First-principles data

Q: What does HSE give for the point defect As_S (site 1 of 6) in Zn7CdS6Se2 (Cm) (1 in 12) (remark: doubtful)?
A: The calculated widest gap near the Fermi level is 1.454 eV, the net spin moment of the cell is 1 μB and the largest spin moment on one atom is 0.299 μB.

Q: What does HSE06+D3(BJ) give for a nanosheet of V3NbTe8 (R-3m) (1 layer)?
A: The calculated band gap is 0.00 eV.

Task: estimate the GGA-PBEsol result for the (100) PdCoSi surface (P4/nmm) (3.5 Å film).
Answer: work function 4.86 eV

Task: estimate the HSE12s result for Mg2SrP2O8 (P-3).
Answer: electron effective mass 0.51 m_e

Task: estimate the r²SCAN result for the neutral point defect V_S (site 6 of 6) in Zn2Hg3CdS6 (P3m1) (36-atom cell).
Answer: calculated gap between filled and empty levels 0.175 eV

Q: What does HSE give for the (110) Pb5SSe2Te2 surface (I4mm) (8.8 Å film)?
A: The mean distance to the nearest neighbour is 2.875 Å, the distance between the film's outermost nuclei is 8.087 Å and the shortest distance between two atoms is 2.710 Å.

Q: What does HSE give for Mg2CaAsP (Cmmm)?
A: The calculated band gap is 0.83 eV.

Q: What does GGA-PBEsol give for Hg substituting for Cu in stannite Cu2ZnSiTe4 (I-42m) (10% Hg)?
A: The calculated gap between filled and empty levels is 0.000 eV.

Q: What does r²SCAN give for Cr2Sc2CSi2 (C2/m) (remark: doubtful: it includes the strain energy of another functional's geometry)?
A: The formation energy is -0.56 eV/atom.

Task: estimate the PBEsol+DMFT result for the point defect Si_B in tusionite (MnB2SnO6) (1 in 8).
Answer: largest lasting moment of a d shell in the paramagnet 4.870 μB and largest instantaneous moment of a d shell 4.883 μB

Task: estimate the HISS result for the (100) InAg2 surface (Pnma) (11.9 Å film) (remark: doubtful).
Answer: density of states within about 0.2 eV of the Fermi level 0.307 states/eV per atom

Task: estimate the rVV10 result for HfTeSe4 (C2/m).
Answer: electron effective mass 0.11 m_e

Task: estimate the r²SCAN result for CuO (cupric oxide) (P4_2/mmc).
Answer: elastic constant C33 387.9 GPa, elastic constant C44 9.59 GPa, Poisson's ratio (Hill average) 0.431, longitudinal speed of sound in a polycrystal 5.674 km/s, transverse speed of sound in a polycrystal 1.977 km/s and elastic Debye temperature 303.4 K
Experimentally, CuO (C2/c) has a Poisson's ratio of 0.31 (polycrystal, measured elastic data extrapolated to full density) and a Debye temperature of 390 K (calorimetric, low-temperature heat capacity).

Q: What does GGA-PBEsol give for the neutral point defect V_Zr (13-fold site) in Sn2AuZr6 (P31m) (27-atom cell)?
A: The density of states within about 0.4 eV of the Fermi level is 1.066 states/eV per atom.

Q: What does TASK give for the neutral point defect V_La (site 1 of 2) in La3PSe2 (Immm) (30-atom cell)?
A: The density of states within about 0.4 eV of the Fermi level is 0.378 states/eV per atom.

Q: What does MS2 give for a nanosheet of Hf2S2TeSe?
A: The ionization potential is 5.59 eV.